Calculated properties

## CdBiO₂I (P4mm)
r²SCAN+D4 results
volume per atom: 22.9 Å^3/atom

## Be₂Ni (P6₄22)
DFT-r2SCAN results
theoretical density: 4.98 g/cc
energy above the convex hull of competing phases: 40 meV atom⁻¹
atomisation energy per atom: 4.40 eV per atom
density of states at the Fermi level: 0.32 per eV per atom

## orthorhombic HfSrO₃ (Pnma)
DFT-r2SCAN results
theoretical density: 7.64 g/cc
energy above the convex hull of competing phases: -49 meV atom⁻¹
atomisation energy per atom: 6.99 eV per atom
lab value: density = 7.6 g/cm³ (orthorhombic perovskite)

## Al₂ZnTe₄ (Cmc2₁)
DFT-r2SCAN results
theoretical density: 4.81 g/cc
energy above the convex hull of competing phases: 9 meV atom⁻¹
atomisation energy per atom: 3.10 eV per atom
lab value: Al2ZnTe4 (phase not stated): density = 4.955 g/cm³ (x-ray density)

## calcite-type VBO₃ (R3̄c)
r²SCAN+rVV10 results
theoretical density: 4.11 g/cc
atomisation energy per atom: 6.64 eV per atom

## FeB-type MnB (Pnma)
DFT-PBE results
volume per atom: 8.3 Å^3/atom
lab value: volume = 8.59 Å³/atom (300 K, diffraction)

## Ruddlesden–Popper Co₂Sr₃O₅Cl₂
r²SCAN+U+rVV10 results
maximum local moment m_max: 2.01 μB
μ_0M_s: 0.26 T

## tetragonal MoNiSr₂O₆
r²SCAN+U results
theoretical density: 5.80 g/cc
energy above the convex hull of competing phases: -30 meV atom⁻¹